In3GaP4 [R3m], +2% uniaxial strain along [0001]
functional: DFT-PBE
lattice constant a: 4.119 Å
lattice constant c: 41.40 Å
density: 4.407 g/cm³
mean distance to the nearest neighbour: 2.513 Å
shortest distance from Ga to its first shell of neighbours: 2.408 Å
longest distance from Ga to its first shell of neighbours: 2.494 Å

Cd2SSe [Cm, #8]
functional: PET-MAD-S 1.6 (machine-learned potential)
energy relative to the Pm order: 3.230 meV/atom

NiAgAl3 [P3m1]
functional: EAM (force field)
remark: doubtful: it relaxed to a cell whose proportions differ from the given one's by over 8%
volume: 17.4 Å³ per atom

gallium(III) phosphide [R-3m, #166]
functional: PBE+D4
calculated smallest direct gap: 1.181 eV
observed: GaP (zincblende, F-43m): smallest direct gap = 2.78 eV (300 K, at zone centre)

TaTiCa2O6 [I4/m, #87]
functional: DFT-PBEsol
volume: 11.7 Å³ per atom

TiZrPtS6, two-dimensional structure, biaxial strain ε∥ = +3%
functional: RPBE
electron affinity: 5.25 eV

Nb5TaC6 [Pmm2, #25], constrained to the TaNb5N6 lattice
functional: DFT-PBEsol
calculated band gap: 0.00 eV

Al5Y2BN8 [P3m1, #156], pressure: 6 GPa
functional: DFT-PBE
hole mass (harmonic mean over directions): 0.855 m_e

MnZnOS [P3m1], -2.25% uniaxial strain along [0001]
functional: HSE03
net magnetic moment: 1.25 μB per atom

AlInMgO4 [R3m, #160]
functional: DFT-PBE
remark: without LO-TO splitting
highest zone-center phonon frequency: 683 cm⁻¹

MnCr2O4 [F-43m], -1% biaxial strain in the (001) plane
functional: DFT-PBEsol
volume: 10.4 Å³ per atom
observed: unstrained MnCr2O4 (Fd-3m): volume = 10.72 Å³/atom (diffraction)

Ti3SrBa2O9 [P3m1, #156], +2% axial strain in the [1-100] direction
functional: DFT-PBE
lattice constant a: 5.764 Å
lattice constant c: 7.013 Å
density: 5.439 g/cm³
mean distance to the nearest neighbour: 2.052 Å
shortest distance from Ti to its first shell of neighbours: 1.828 Å
longest distance from Ti to its first shell of neighbours: 1.934 Å

TiHf2N3 [P2/m, #10]
functional: PET-OMat-S (machine-learned potential)
formation energy: -1.79 eV per atom

WMoS4 [P-6m2], at 4 GPa
functional: PBE+D3(BJ)
lattice constant a: 3.118 Å
lattice constant c: 11.65 Å
density: 6.907 g/cm³
mean distance to the nearest neighbour: 2.391 Å
shortest distance from W to its first shell of neighbours: 2.395 Å
longest distance from W to its first shell of neighbours: 2.395 Å

copper gallium selenide [P4/mmm, #123], -3% axial strain in the [001] direction
functional: DFT-PBE
density of states within about 0.2 eV of the Fermi level: 0.392 states/eV per atom
mean Fermi velocity: 7.447 10⁵ m/s

SiGe [Pm], -1% uniaxial strain along [001]
functional: MACE-MPA-0 (machine-learned potential)
lowest optical phonon at the zone centre (negative if imaginary): 78.11 cm⁻¹